Simulation summary

## cubic double perovskite Ba2YNbO6
GGA-PBE results
volume per atom: 15.4 Å³/atom
experiment: volume = 14.99 Å³/atom (diffraction)